At the r2SCAN level, a two-dimensional structure of SnSe (tin selenide) (remark: doubtful: it relaxed to a cell whose proportions differ from the given one's by over 8%) shows an EA of 3.2 eV.
According to SevenNet-0 (machine-learned potential), MgZnTe2 (space group Cm) has a formation energy per atom of -0.7 eV per atom.
According to mBJ, trigonal ZnCdSe2 (space group P3m1, No. 156) (+1% biaxial strain in the (0001) plane, other dimensions held) has a calculated E_g^dir of 2.157 eV. In experiments on unstrained ZnCdSe2 (alloy, F-43m), the band gap is 2.1 eV (experimental value quoted from Adachi's 2009 compilation).
According to MACE-MPA-0 (machine-learned potential), Ag2InAlSe4 (space group Aem2) has a formation energy per atom of -0.5 eV per atom.
According to MACE-MPA-0 (machine-learned potential), rock-salt InAs (space group Fm-3m) has a bulk modulus K of 63 GPa. In experiments on InAs (Fm-3m), the bulk modulus is 40.6 GPa (6-coordinate, high-pressure phase).
At the PBE level, hexagonal NbTaC2 (space group P-6m2, No. 187) shows an average DOS within approximately ±0.2 eV of the Fermi level of 0.847 states/eV per atom.
According to PBE+D3(BJ), monoclinic AlIn5P4As2 (space group Cm, No. 8) (+3% biaxial strain in the (001) plane) (remark: doubtful: the gap is so narrow that the bands may be inverted) has an electron band mass of 0.04 m_0.
According to rev-vdW-DF2, a two-dimensional structure of Cu2WS4 (copper tungsten sulfide) (+2% biaxial strain in its plane) has an E_strained − E_unstrained of 6.141 meV/atom and a mean normal membrane stress (tension positive) of 1.116 N/m.
According to GFN1-xTB (tight binding), orthorhombic Ga2InAs3 (space group Imm2, No. 44) has a V/N of 24 A^3/atom.
At the HSE06@PBE level, tetragonal InPS4 (space group I-4, No. 82) (at 3 GPa) shows a calculated E_g^dir of 3.465 eV. In experiments on InPS4 (I-4) at ambient pressure, the band gap is 3.44 eV.
According to LDA, rhombohedral SbAs (antimony arsenide) (space group R3m, No. 160) has a V/N of 25 A^3/atom. In experiments on SbAs (R-3m), the volume is 25.35 Å³/atom (diffraction).
According to r2SCAN, BaSrTi2O6 (space group Amm2) (-4.5% uniaxial strain along [001], other dimensions held) has a calculated E_g^dir of 2.293 eV. Experimentally, BaSrTi2O6 (alloy, Pm-3m) has a smallest direct gap of 3.96 eV (film, optical transmittance).
According to rVV10, rhombohedral PbSiP2 (space group R3m, No. 160) (at 8 GPa) has a V/N of 22 A^3/atom.
At the PBEsol level, Cd4ZnTe5 (space group Cm) (-1.5% biaxial strain in the (001) plane, other dimensions held) shows a calculated E_g^dir of 0.811 eV. Measurements on unstrained Cd4ZnTe5 (alloy, F-43m) find a band gap of 1.57 eV (300 K, optical transmission cut-on).
At the Stillinger-Weber (force field) level, Cd5S2Se2Te (space group I-4m2) shows an isotropic shear modulus μ (Hill approximation) of 30.47 GPa, a VRH-averaged elastic modulus E of 76.75 GPa, an elastic stiffness constant C11 of 92.91 GPa, an elastic stiffness constant C12 of 27.29 GPa, an elastic stiffness constant C13 of 37.48 GPa and an elastic stiffness constant C33 of 88.23 GPa.
According to PBE, monoclinic SiGe (space group Cm, No. 8) (-1.6% biaxial strain in the (010) plane) has a calculated energy band gap of 0.3 eV. Experiment gives Si0.5Ge0.5 (alloy, amorphous) an optical gap of 1.43 eV (film, hydrogenated a-Si,Ge:H, about 50 at.% Ge, magnetron sputtered, Tauc plot).